DFT results

crystal; symmetry; case; functional; remark; result; observed
Ca3MgS4; Cmmm, #65; -; evGW0@PBEsol; -; "computed smallest direct gap 4.467 eV; median energy of the optical transitions 8.581 eV"; -
C7H3ClN2O2; P-1, #2; (001) plane strained biaxially by +0.75%; DD-RSH-CAM; -; computed smallest direct gap 5.843 eV; -
GaPO4; I41/a; at 6 GPa; HSE06 hybrid DFT; -; computed smallest direct gap 6.443 eV; GaPO4 (P3121) at ambient pressure: band gap 7.1 eV
CaNiO2; P4/mmm, #123; -; HSE06 hybrid DFT; doubtful; computed smallest direct gap 2.558 eV; -